* LaTiBiO6 (space group P312), on the lattice of LaZrBiO6: HSE06 hybrid DFT mean nearest-neighbour distance 2.073 Å, average nearest-neighbor distance at the 6-coordinate Ti site 2.001 Å
* GeSn6C (space group P3m1), +2.4% biaxial strain in the (0001) plane: r2SCAN meta-GGA (remark: without LO-TO splitting) highest optical phonon frequency at Γ 514 cm^-1
* WMoRhCu (space group Pmmm, orthorhombic), using the WMoRhPt cell parameters: GAM N(E) within ~0.2 eV of E_F 1.089 states/eV per atom, mean Fermi speed 3.149 10⁵ m/s, polarization-averaged intraband plasma energy 5.451 eV, direction-averaged ρλ 6.999 10⁻¹⁶ Ω m²
* LiCa2PO (space group P4/mmm, tetragonal): rMS-RPBEl cell volume per atom 18 A^3/atom
* LaCu2Si (space group R-3m, rhombohedral), using the LaNi2Si cell parameters: HSE06 hybrid DFT (remark: without LO-TO splitting) highest optical phonon frequency at Γ 367 cm^-1
* Ti2SSe2Te (space group P3m1, trigonal): rVV10 N(E) within ~0.2 eV of E_F 0.405 states/eV per atom, G_H 20.88 GPa, Hill Young's modulus E_H 52.61 GPa, c11 99.57 GPa, c12 26.96 GPa, c13 15.39 GPa
* ZrSnS4 (space group P2/m, monoclinic): rVV10 lowest Γ-point phonon frequency excluding acoustic modes (imaginary reported as negative) 32.04 cm^-1
* MgGeO3 (space group R32, rhombohedral): evGW@r2SCAN calculated direct band gap 6.527 eV [lab value: MgGeO3 (Pbca): optical gap 5.68 eV (polycrystal, 295 K, diffuse reflectance)]
* In4AlP4Bi (space group Imm2, orthorhombic): r2SCAN meta-GGA lowest Γ-point phonon frequency excluding acoustic modes (imaginary reported as negative) 23.96 cm^-1, lattice thermal conductivity (κ_xx + κ_yy + κ_zz)/3 at 300 K 5.859 W/m·K, lattice thermal conductivity (κ_xx + κ_yy + κ_zz)/3 at 300 K with one isotope per element 5.868 W/m·K
* Si7C (space group Amm2): DFT (PBEsol) cell volume per atom 17 A^3/atom
* Ge2STe3 (space group Cm), on the lattice of Si2STe3: HSE06+D3(BJ) (remark: doubtful: the gap is so narrow that the bands may be crossed or inverted) calculated VBM–CBM gap 0.1 eV
* Sc2In3AlN6 (space group C2/m, monoclinic): vdW-DF-cx (remark: doubtful: it includes the strain energy of another functional's geometry) ΔE_f -0.8 eV atom⁻¹
* NaAlS2 (space group P-4m2, tetragonal): HSE06 hybrid DFT ΔE_f -1.3 eV atom⁻¹
* ZrMoTiTe6 (space group R3, rhombohedral): HSE06 hybrid DFT (remark: doubtful: it includes the strain energy of another functional's geometry) Mo2TiTe6–Zr2TiTe6 mixing energy (R-3 endmembers as reference) -15.13 meV atom⁻¹
* CaO (space group F-43m): HSE06+BSE binding energy of the lowest zero-momentum exciton 0.747 eV, first bright exciton energy E_X 4.438 eV, BSE refractive index at 589 nm 1.967 [lab value: CaO (Fm-3m): refractive index 1.837 (at 600 nm)]
* TiV2TaSi4 (space group Pmm2, orthorhombic): DFT-LDA N(E) within ~0.2 eV of E_F 0.513 states/eV per atom
* CaCu2SiTe4 (space group I-42m, tetragonal): DFT (PBEsol) ΔE_f -0.4 eV atom⁻¹
* BaSrLaNbO6 (space group Cm, monoclinic): GAM relative permittivity ε_r (electronic contribution, averaged over directions) 4.719, directionally averaged long-wavelength refractive index 2.172
* Mg5ZnO6 (space group P-6m2, hexagonal), under biaxial strain of +2% in the (11-20) plane: r2SCAN meta-GGA calculated direct band gap 3.296 eV
* Hg2SnGeP4 (space group I-4, tetragonal): DFT-LDA ΔE_f 0.0 eV atom⁻¹
* ZnHfO3 (space group R-3, rhombohedral): PET-MAD-S 1.6 (machine-learned potential) cell volume per atom 12 A^3/atom
* LaPdZnGe2 (space group I-4m2, tetragonal), under biaxial strain of +1% in the (110) plane: DFT (PBEsol) cell volume per atom 19 A^3/atom
* MgHf2Au3 (space group P4/mmm, tetragonal), 10 GPa: PET-OMat-S (machine-learned potential) lowest Γ-point phonon frequency excluding acoustic modes (imaginary reported as negative) 59.04 cm^-1
* KTaF6 (space group R-3, rhombohedral), using the TlTaF6 cell parameters: rev-vdW-DF2 calculated VBM–CBM gap 6.6 eV
* Zr5Ga (space group Cmmm, orthorhombic): DFT (PBEsol) bulk modulus 104 GPa
* RbKCsRhH6 (space group P3m1, trigonal): HSE06 hybrid DFT calculated VBM–CBM gap 3.0 eV
* La3GaO (space group Pm-3m, cubic): r2SCAN meta-GGA calculated VBM–CBM gap 0.0 eV
* C2F6O3 (space group P-1), at 6 GPa: DFT-LDA calculated VBM–CBM gap 4.6 eV
* ScInGaN3 (space group P3m1, trigonal), [0001] axis strained by +1.5%, remaining dimensions unchanged: DFT (PBEsol) strain energy E_s 2.965 meV atom⁻¹, uniaxial stress (tension positive) 5.834 GPa
* Sc2PBi (space group P6_3/mmc, hexagonal), 1.5 GPa: TM N(E) within ~0.2 eV of E_F 0.626 states/eV per atom
* Na6OTe2 (space group Fm-3m, cubic): DFT-LDA (remark: doubtful) directional harmonic mean hole mass ⟨1/m_h*⟩⁻¹ 0.816 m_e
* K2CaSnO4 (space group P2/m, monoclinic): r2SCAN meta-GGA unit-cell edge length a 5.836 Å, b lattice parameter 3.333 Å, lattice constant c 6.429 Å, ρ 4.195 g/cc, mean nearest-neighbour distance 2.286 Å, angle β between the conventional lattice vectors a and c 107.7 deg